As measured, unstrained ZnS (F-43m) has a volume of 19.84 Å³/atom (diffraction). At the DFT (r2SCAN) level, zinc-blende ZnS in F-43m (-2% uniaxial strain along [001]) shows a volume of 19.5 Å³/atom.
At the hybrid DFT (HSE06) level, LuZr4 in I4/m (with the lattice vectors of ScZr4) shows a calculated band gap of 0.00 eV.
At the DFT (PBEsol) level, MgZnSi in F-43m shows a phonon-limited resistivity at 300 K of 17.4 μΩ cm.
At the PET-OMat-S (machine-learned potential) level, PdPt2Sb2 in R-3m (-1% uniaxial strain along [1-100]) shows a lowest optical phonon at the zone centre (negative if imaginary) of 59.18 cm⁻¹.
At the PET-OMAD-S (machine-learned potential) level, ordered Cd0.5Zn1.5SiO4 in R-3m shows a volume of 10.2 Å³/atom.
Experimentally, unstrained NiFe (alloy, Fm-3m) has an ordered moment of 2.6 μB (for Fe, neutron diffuse scattering). At the DFT (PBEsol) level, L10 NiFe in P4/mmm (+1.5% biaxial strain in the (110) plane) shows a density of states within about 0.2 eV of the Fermi level of 0.639 states/eV per atom, a spin polarisation near the Fermi level of -31.34 %, a largest spin moment on one atom of 2.602 μB, an energy relative to the unstrained cell of 3.398 meV/atom and a mean in-plane stress, positive in tension of 3.206 GPa.
According to DFT (r2SCAN), Sr2Au in Cmce (with the lattice vectors of Ba2Au) has a density of states within about 0.2 eV of the Fermi level of 0.753 states/eV per atom.
According to hybrid DFT (HSE06), Nb2CrMn in Fm-3m (+1% uniaxial strain along [001]) (remark: without LO-TO splitting) has a top optical phonon of 279 cm-1.
According to HISS+SOC, CsZnTlF4 in I4mm (+3% strain along [001], no Poisson relaxation) has a calculated band gap of 5.71 eV.
According to DFT (r2SCAN), HfPd in Pmma (remark: doubtful) has a lattice constant a of 4.540 Å and a lattice constant b of 3.187 Å.
According to DFT (PBEsol), CdZn3Hg2S5Se in Cm has a mean electron mass of 0.07 m_e.
At the GAM level, YGe2TaO8 in I-4m2 shows a hole mass (harmonic mean over directions) of 2.765 m_e.
At the DFT (r2SCAN) level, thortveitite-type scandium pyrosilicate (+1.5% (100) biaxial strain) shows an energy relative to the unstrained cell of 4.298 meV/atom and a mean in-plane stress, positive in tension of 3.963 GPa.
According to PET-OMAD-S+D3(BJ) (machine-learned potential), KGaGeSe3S in P1 has a shear modulus (Hill average) of 9.56 GPa, a Young's modulus (Hill average) of 24.78 GPa, a highest zone-centre vibration of the computed cell of 373.5 cm⁻¹, an energy of mixing from KGaGeS4 and KGaGeSe4 in the I-4 structure of 1.742 meV/atom, a Poisson's ratio (Hill average) of 0.296 and a longitudinal speed of sound in a polycrystal of 2.843 km/s.
According to GFN1-xTB (tight binding), B4P2AsSb in P-4m2 has a calculated band gap of 1.25 eV.
At the DFT (PBEsol) level, indium antimonate in P2_1/c (remark: doubtful) shows a static permittivity of 13.2.
At the hybrid DFT (HSE06) level, gamma-TiCu (+2.4% (100) biaxial strain) shows a lowest optical phonon at the zone centre (negative if imaginary) of 174.5 cm⁻¹.
According to PBEsol+DMFT, Fe2O5 in C2/m (with the lattice vectors of Ru2O5) has a largest lasting moment of a d shell in the paramagnet of 2.847 μB and a largest instantaneous moment of a d shell of 3.158 μB.
According to DFT (r2SCAN), MnCdTe2 in P-4m2 has a net moment of 1.25 μB/atom.
According to DFT (r2SCAN), Cd3PBrI2 in Pm (remark: without LO-TO splitting) has a top optical phonon of 344 cm-1.
According to DFT (PBEsol), Cd2Hg4Se3S3 in P1 has a transverse speed of sound in a polycrystal of 1.460 km/s and an elastic Debye temperature of 163.8 K.
According to DFT (PBEsol), CsScTe2 in R-3m (remark: doubtful) has a static permittivity of 16.5.
According to DFT (r2SCAN), Zr2Cu4ZnAl in P-3m1 has a phonon-limited resistivity at 300 K of 29.4 μΩ cm.
Experimentally, unstrained In2O3 (R-3c) has a volume of 12.61 Å³/atom (diffraction). At the PET-OMAD-S (machine-learned potential) level, In2O3 in C2/m (+1.5% uniaxial strain along [100]) shows a volume of 12.3 Å³/atom.